Computed values

According to r2SCAN+rVV10, TlHoTe4 [P4/nbm] has a bulk elastic modulus of 38 GPa.

According to r2SCAN+rVV10, SD-Li$_{2}$PO$_{2}$N has a bulk elastic modulus of 98 GPa.

At the r2SCAN+U level, Cs2 Mg1 O4 Si1 [Cmc2$_{1}$, no. 36] shows a bulk elastic modulus of 35 GPa.

At the r2SCAN level, K2NiF4-type Ca2SiO4 [I4/mmm] shows a bulk elastic modulus of 172 GPa. In the lab, Ca2SiO4 (P21/c) shows a bulk modulus of 103 GPa (powder).

According to r2SCAN+rVV10, As2 Ba2 Cd1 [Cmc2$_{1}$, no. 36] has a bulk elastic modulus of 40 GPa.

At the r2SCAN+U level, O9 Tm1 V3 [C2/c, no. 15] shows a bulk elastic modulus of 30 GPa.

According to r2SCAN, NaHgAsO4 [Cmcm] has a bulk elastic modulus of 62 GPa.

According to r2SCAN, Fe1 Li24 Nb7 O32 [R3m, no. 160] has a bulk elastic modulus of 102 GPa.